DFT results

crystal, space group, system, functional, remark, result, observed
β-Rh2As, -, -, r2SCAN, -, energy of formation -0.42 eV per atom, -
Hf3Pd2Si3, Cmcm, -, PBE, -, energy of formation -0.88 eV per atom, -
VCo2B6, P6/mmm, -, r2SCAN, -, energy of formation -0.17 eV per atom, -
sodium carbide (Na2C2), "Immm, #71", -, r2SCAN, -, energy of formation 0.12 eV per atom, "Na2C2 (I41/acd): formation enthalpy = 17.16 kJ/mol (powder, 298.15 K, National Bureau of Standards selected value from thermochemical measurements)"
KAlGe3O8, "P-3m1, #164", -, r²SCAN+rVV10, -, shear modulus 37.1 GPa; Young's modulus 94.3 GPa, -
Pb2Bi4Sb2Te11, "R-3m, #166", -, HSE06, -, computed band gap 0.74 eV, -
SrBe2N2, "P-3m1, #164", -, r²SCAN+rVV10, -, volume 10.1 Å³ per atom, SrBe2N2 (I4/mcm): volume = 11.93 Å³/atom (diffraction)
Cs4Hf3Se14, "C2/c, #15", -, r²SCAN+rVV10, -, net moment 0.00 μB per atom, -
V2CAs2, R-3m, -, r²SCAN+rVV10, -, volume 14.8 Å³ per atom, -
AgMgScF6, "Imma, #74", -, r2SCAN, -, energy of formation -3.38 eV per atom, -
chalcopyrite zinc tin antimonide, -, -, PBE, -, net moment 0.00 μB per atom, -
NbVO5, "P-1, #2", -, r2SCAN, -, volume 13.0 Å³ per atom, -
(C2H6O)(Cl2), Cm, -, r²SCAN+D4, -, computed least direct gap 3.05 eV, -
Hf3Os3Si2As, "P-6, #174", -, r2SCAN, -, shear modulus 116 GPa; Young's modulus 298 GPa, -
MnMo2O7, "R-3, #148", -, "a learned potential, at 300 K with vibrations, on a structure that the potential relaxed and DFT didn't", -, volume at 300 K with vibrations by a learned potential 19.52 Å³ per atom, -
RbNbBr6, "C2/c, #15", -, PBE, -, energy of formation -1.14 eV per atom, -
Co2AlB, "Fm-3m, #225", -, r2SCAN, -, net moment 0.00 μB per atom, -
ordered Ba0.5Sr0.5CeO3, "R3, #146", -, r2SCAN, -, energy of formation -3.38 eV per atom, -
InSnI3, "R3c, #161", -, r2SCAN, -, density 4.47 g/cm³; energy above competing phases 37 meV/atom; cohesive energy 2.39 eV/atom, -
defect chalcopyrite zinc aluminum selenide, -, -, r2SCAN, -, shear modulus 28 GPa; Young's modulus 69 GPa, -
CsBaAl2Si2, P-3m1, -, r2SCAN, -, bulk modulus 40 GPa, -
RbK2Au3As2, "R-3m, #166", -, HSE06, -, computed band gap 1.44 eV, -
ZnTe, R3c, -, PBE, -, density 4.46 g/cm³; cohesive energy 2.06 eV/atom, "ZnTe (F-43m): cohesive energy = 2.4 eV per atom; ZnTe (cubic, F-43m): density = 5.636 g/cm³ (single crystal, 298 K)"
inverse perovskite Ba3PbN, -, -, PBE, -, volume 34.7 Å³ per atom, -
lithium orthoborate (Li3BO3), "Cc, #9", -, HSE06, -, computed least direct gap 7.40 eV, -
ZrPtZn2, Fm-3m, -, r2SCAN, -, volume 15.6 Å³ per atom, -
EuBi(BO3)2, "R-3, #148", -, r2SCAN, the magnetic order is undecided, largest atomic moment 6.01 μB; magnetisation 0.54 T; lead of parallel spins over the best other order 0.0 meV per magnetic atom, -
Hf2ZrO6, "P4_2/nmc, #137", -, DD-r²SCANH with spin-orbit coupling, -, computed band gap 6.79 eV, -
MnHfTaO6, "P4_2nm, #102", -, PBE, -, energy of formation -2.67 eV per atom, -
chromium monoboride (CrB), "Cmcm, #63", -, r2SCAN, -, volume 8.3 Å³ per atom, volume = 8.50 Å³/atom (diffraction)
LiRhO2, Cmc21, no spin, r²SCAN+U+rVV10, -, energy of formation -1.46 eV per atom, -
K5Ag3F12, "P-1, #2", -, r2SCAN, -, energy of formation -2.19 eV per atom, -